With PET-MAD-S 1.6+D3(BJ) (machine-learned potential), we obtain for triclinic ZnGa2SeSTe2 [P1] an incompressibility of 41 GPa.
With HISS, we obtain for rhombohedral SnHg4Se2Te3 [R3m] a theoretical bandgap energy of 0.00 eV.
With SCAN, we obtain for hexagonal ordered Mo0.75W0.25N [P-6m2] an average DOS within approximately ±0.4 eV of the Fermi level of 0.512 states/eV per atom.
With HISS, we obtain for tetragonal NiAgTe [P4/nmm] (with the lattice vectors of NiCuTe) a theoretical bandgap energy of 0.00 eV.
Calculations on cubic Au2TiAl [Fm-3m] with r²SCAN yield an atomic volume of 16.5 Å³ per atom.
With HISS, we obtain for La2NiCuC [P4/mmm] a lowest zone-center optical phonon frequency (negative if imaginary) of 43.37 cm⁻¹.
Calculations on wurtzite beryllium monoxide [P63mc] (ε_biax = +1% in the (10-10) plane) with LDA (VWN) yield a theoretical min. direct gap of 7.397 eV. In experiments on unstrained BeO (wurtzite, P63mc), the band gap is 10.6 eV.
With HSE06+D3, we obtain for triclinic C2BrNO [P-1] (at 3 GPa) (remark: without LO-TO splitting) a highest optical phonon frequency at Γ of 2392 cm⁻¹.